DFT results

alpha-V2O5 (Pmmn) | r2SCAN+U | volume per atom 12.8 A^3/atom [measured: volume = 12.65 Å³/atom (diffraction)]
chalcopyrite CuBSe2 (I-42d) | r2SCAN | volume per atom 16.9 A^3/atom
HgCd₂AsAt₃ (Pmm2, orthorhombic) | r2SCAN+rVV10 | volume per atom 38.4 A^3/atom
ThCo₂ (P6/mmm, hexagonal) | r2SCAN | volume per atom 18.7 A^3/atom